Calculated properties

r2SCAN predicts that the (221) surface of WTc2Si (Fm-3m) has a work function of 4.42 eV. r2SCAN gives Nb3Mo2O12 (Pbcn, #60) a volume of 17.7 Å³ per atom. HSE06 predicts that Pb2BrClF2 (P4mm, #99) has a calculated least direct gap of 4.02 eV and a calculated band gap with spin-orbit coupling of 3.65 eV. r²SCAN+rVV10 gives the (210) surface of RbAu2Bi4 (P42/mnm) a surface energy of 0.50 J/m². r2SCAN gives Sr2Cu3Sn5 (Ibam, #72) a formation energy of -0.35 eV per atom. r²SCAN+rVV10 predicts that KSO2Br (Pmmn, #59) has a magnetic moment of 0.00 μB per atom. r2SCAN gives MnPd2 (Pnma, #62) a density of 9.96 g/cm³, an energy above competing phases of -13 meV/atom, a cohesive energy of 4.26 eV/atom and a states at Fermi level of 0.20 per eV per atom. HSE06 gives CdAlCl4 (P-1, #2) a calculated band gap of 3.85 eV. HSE06 gives TlF3 (Pnma) a calculated band gap of 3.31 eV. r²SCAN+rVV10 gives α-quartz germanium dioxide (spin-restricted) a volume of 13.2 Å³ per atom. In experiments on GeO2 (P3221), the volume is 13.53 Å³/atom (diffraction). r2SCAN predicts that Ti2FeCoSb2 (R3m, #160) has a bulk modulus of 129 GPa. r2SCAN gives Mg2ZnSe2S (Cmc21) a formation energy of -1.30 eV per atom. r2SCAN predicts that Sc3Zr2N4 (C2/m, #12) has a surface energy of the lowest termination of the easiest face at the N-rich limit of 1.41 J/m² and a work function of the lowest termination of the easiest face at the N-rich limit of 2.82 eV. r²SCAN+rVV10 gives Hf3SiO8 (P-43m, #215) a magnetic moment of 0.00 μB per atom. the study of adsorption in HSE06 (starting from r²SCAN's structures) gives the (001) surface of ZrNi2Si2 (I4/mmm) an adsorption energy of CH3 by HSE06 of -0.40 eV. r²SCAN+rVV10 gives CdAlSbS (Cc, #9) a density of 4.59 g/cm³, an energy above competing phases of 66 meV/atom and a cohesive energy of 3.26 eV/atom. r2SCAN gives the (11-21) surface of GdMgGa (P-62m, #189) a surface energy of 1.12 J/m². r2SCAN gives the (0 0 1) surface of Rb2BaTa2O7 (I4/mmm, #139) an ionization energy of 3.67 eV. r2SCAN gives SrCa2CdO4 (R-3m, #166) a density of 4.98 g/cm³, an energy above competing phases of 25 meV/atom and a cohesive energy of 4.95 eV/atom. r2SCAN gives the (001) surface of SrPd6HgBi4 (P-1) a work function of 4.20 eV. HSE06 predicts that WSiO5 (Pnma, #62) has a calculated least direct gap of 3.31 eV and a calculated band gap with spin-orbit coupling of 3.23 eV. HSE06 predicts that Cu2CdGeTe4 (I-42m) has a calculated band gap of 0.67 eV. HSE06 predicts that ordered GaTe0.25Se0.75 (P6_3mc, #186) has a calculated band gap of 1.44 eV. r2SCAN gives MnFe6Co5 (Cmmm, #65) a bulk modulus of 181 GPa. r²SCAN+rVV10 gives Ag8MnSb7S8 (P1, #1) a volume of 24.1 Å³ per atom. r²SCAN+rVV10 predicts that the neutral I vacancy in Ba2InI (Cmcm, #63) (I-rich regime) has a formation energy of 3.32 eV. r²SCAN+rVV10 predicts that Y3InC (Pm-3m) has a density of 5.54 g/cm³, an energy above competing phases of -109 meV/atom, a cohesive energy of 5.38 eV/atom and a states at Fermi level of 0.07 per eV per atom. an optimally tuned hybrid (PBE-based, with a spin-orbit correction) gives CaCd2As2 (P-3m1, #164) a calculated excess of the least direct gap over the band gap, by the optimally tuned hybrid of 0.00 eV. a search for hops corrected in HSE06 (with a learned potential, which alone relaxed some or all structures) gives geikielite (magnesium titanate) (ion: Cu, by: interstitial, directions: 1) a migration barrier for interstitial Cu along the easiest path, by HSE06 of 1.69 eV. r²SCAN+rVV10 gives OsIn31P32 (P-43m) a formation energy of -0.31 eV per atom. r²SCAN+rVV10 predicts that KNaNdNbO5 (P4/nmm, #129) (remark: 4f moments left out) has a magnetic moment of 0.00 μB per atom. r2SCAN gives Cu2MgSnSe4 (I-4) a calculated least direct gap of 0.27 eV.